First-principles data

According to G0W0 from r²SCAN, Cs2HgGeTe4 (I-42m, #121) (start: r²SCAN) has a lowest direct r2SCAN+G0W0 bandgap of 2.00 eV and a r2SCAN-based G0W0 direct–fundamental gap difference of 0.35 eV. As measured, NaSbS2 (alloy, Fm-3m) has a smallest direct gap of 2.0 eV (film, optical absorption). According to G0W0 from r²SCAN, monoclinic NaSbS2 (C2/c) (start: r²SCAN) has a lowest direct r2SCAN+G0W0 bandgap of 1.82 eV and a r2SCAN-based G0W0 direct–fundamental gap difference of 0.02 eV. According to G0W0 from r²SCAN, K2NiF4-type Ba2PbO4 (start: r²SCAN) has a lowest direct r2SCAN+G0W0 bandgap of 3.34 eV and a r2SCAN-based G0W0 direct–fundamental gap difference of 0.63 eV. When MgTe (P63mc) is measured, the band gap is 3.49 eV (β, wurtzite, direct). At the G0W0 from r²SCAN level, wurtzite MgTe (start: r²SCAN) shows a lowest direct r2SCAN+G0W0 bandgap of 4.14 eV and a r2SCAN-based G0W0 direct–fundamental gap difference of 0.00 eV. According to G0W0 from r²SCAN, Mg2AsI (R-3m) has a lowest direct r2SCAN+G0W0 bandgap of 2.53 eV and a r2SCAN-based G0W0 direct–fundamental gap difference of 0.72 eV. According to G0W0 from r²SCAN, Rb2TeSe4 (C2/m, #12) (start: r²SCAN) has a lowest direct r2SCAN+G0W0 bandgap of 2.09 eV and a r2SCAN-based G0W0 direct–fundamental gap difference of 0.12 eV. At the G0W0 from r²SCAN level, spinel Lu2MgSe4 shows a lowest direct r2SCAN+G0W0 bandgap of 3.06 eV and a r2SCAN-based G0W0 direct–fundamental gap difference of 0.00 eV. According to G0W0 from r²SCAN, Sr3WO6 (Fm-3m, #225) has a lowest direct r2SCAN+G0W0 bandgap of 4.82 eV and a r2SCAN-based G0W0 direct–fundamental gap difference of 0.06 eV. According to G0W0 from r²SCAN, RbGaH2 (Cmcm, #63) has a lowest direct r2SCAN+G0W0 bandgap of 2.10 eV and a r2SCAN-based G0W0 direct–fundamental gap difference of 0.03 eV. At the G0W0 from r²SCAN level, α-CdSO4 shows a lowest direct r2SCAN+G0W0 bandgap of 6.75 eV and a r2SCAN-based G0W0 direct–fundamental gap difference of 0.34 eV. In the lab, InSe (R3m) shows a smallest direct gap of 1.35 eV (rhombohedral). At the G0W0 from r²SCAN level, gamma-InSe shows a lowest direct r2SCAN+G0W0 bandgap of 1.57 eV and a r2SCAN-based G0W0 direct–fundamental gap difference of 0.00 eV. As measured, LuVO4 (I41/amd) has a band gap of 3.8 eV (single crystal). At the G0W0 from r²SCAN level, scheelite-type LuVO4 shows a lowest direct r2SCAN+G0W0 bandgap of 4.53 eV and a r2SCAN-based G0W0 direct–fundamental gap difference of 0.00 eV. According to G0W0 from r²SCAN, MgSO4 (Cmcm) has a lowest direct r2SCAN+G0W0 bandgap of 9.80 eV and a r2SCAN-based G0W0 direct–fundamental gap difference of 0.07 eV. At the G0W0 from r²SCAN level, HfOSe (P4/nmm) (start: r²SCAN) shows a lowest direct r2SCAN+G0W0 bandgap of 1.91 eV and a r2SCAN-based G0W0 direct–fundamental gap difference of 0.00 eV. According to G0W0 from r²SCAN, gamma-PdCl2 (P21/c) (start: r²SCAN) has a lowest direct r2SCAN+G0W0 bandgap of 2.37 eV and a r2SCAN-based G0W0 direct–fundamental gap difference of 0.33 eV. According to G0W0 from r²SCAN, SrBPO5 (P3121) has a lowest direct r2SCAN+G0W0 bandgap of 8.97 eV and a r2SCAN-based G0W0 direct–fundamental gap difference of 0.00 eV.